Simulation summary

In the lab, Cu3Nb2O8 (P-1) shows a band gap of 2.5 eV (film, 145 nm, 295 K, UV-vis absorption edge).
Task: estimate the DFT-HSE06 result for Cu$_{3}$Nb$_{2}$O$_{8}$ [#2].
Answer: computed E$_{g}$ (direct) 3.32 eV

Task: estimate the DFT-r2SCAN result for the (0 0 1) face of NiZnAs [#129] (nonmagnetic calculation).
Answer: surface energy 1.00 J m⁻²

Q: What does r²SCAN+rVV10 give for Va$_{Se}^{×}$ in spinel CdSc$_{2}$Se$_{4}$?
A: The net magnetic moment of the vacancy supercell relative to the pristine supercell is 0.00 μ_B.

Q: What does DFT-r2SCAN give for ZrTa$_{2}$Be$_{2}$C$_{4}$ [#166]?
A: The total magnetic moment per atom is 0.00 Bohr magnetons per atom.

Task: estimate the G0W0 from r²SCAN (with r²SCAN's spin-orbit coupling added) result for Be$_{3}$B$_{7}$N$_{7}$Te$_{3}$ [#1].
Answer: computed minimum direct band gap (G0W0+SOC) 2.30 eV and lowest direct bandgap relative to the fundamental bandgap (one-shot GW with spin-orbit interaction) 0.00 eV

Q: What does r²SCAN+rVV10 give for K2(NO2)Br [Pbca]?
A: The rigidity modulus is 6 GPa and the Young's modulus E is 17 GPa.

Q: What does r²SCAN+rVV10 give for Rb2Mo3Tc3Sb3Se3 [P-6]?
A: The total magnetic moment per atom is 0.00 Bohr magnetons per atom.

Task: estimate the DFT-r2SCAN result for BiGaO$_{3}$ [#206].
Answer: formation energy from the elements -1.63 eV/atom

Q: What does DFT-r2SCAN give for ThAl$_{3}$ [#194]?
A: The signed spin polarisation of the current (majority +, minority −) is 0.00 %, the ω$_{p}$,min over all directions is 4.24 eV, the largest principal plasma frequency is 5.19 eV, the ρ$_{0λ}$ is 14.0 10⁻¹⁶ Ω m², the product of bulk resistivity and mean free path along the most favourable axis is 11.6 10⁻¹⁶ Ω m² and the ρ$_{0λ}$ along the worst transport axis is 15.7 10⁻¹⁶ Ω m².

Q: What does DFT-HSE06 give for CsGaTiO4 [Pna21]?
A: The computed band gap is 6.05 eV.

Q: What does DFT-r2SCAN give for the (1 0 0) face of Ba$_{4}$Sm$_{2}$Cu$_{5}$SbO$_{14}$ [#127] (remark: 4f levels left out)?
A: The ionization energy is 4.99 eV.

Task: estimate the DFT-r2SCAN result for Ti2TcFe [P4/mmm] (no spin).
Answer: average volume per atom 13.8 A^3/atom

Q: What does DFT-r2SCAN give for aluminium trichloride [No. 12] (NM calculation)?
A: The computed band gap is 5.97 eV.

Q: What does DFT-HSE06 give for Ag$_{2}$CdSiSe$_{2}$S$_{2}$ [#5]?
A: The formation energy from the elements is -0.52 eV/atom.

Q: What does B3LYP give for Cd11Zn12BO23N [R3]?
A: The formation energy from the elements is -1.33 eV/atom.

Task: estimate the r²SCAN+U result for the (5 1 1) face of Cu$_{2}$Ti$_{3}$Ta$_{2}$O$_{13}$ [#15].
Answer: ionization energy 6.79 eV